Benchmark for rhombohedral Cr2Se3 (R-3)

Volume
- measured: 19.49 Å³/atom (diffraction)
- calculated, r2SCAN: 20.48 Å³/atom
- calculated, SevenNet-l3i5 (machine-learned potential): 20.56 Å³/atom
- calculated, PET-OMat-S (machine-learned potential): 20.64 Å³/atom
- calculated, PBEsol: 19.32 Å³/atom
- calculated, r²SCAN+rVV10: 20.11 Å³/atom
- calculated, PBE: 20.47 Å³/atom

Transverse speed of sound
- measured: 2.5 km/s (polycrystal, quoted from Zhang et al.)
- calculated, r2SCAN: 2.77 km/s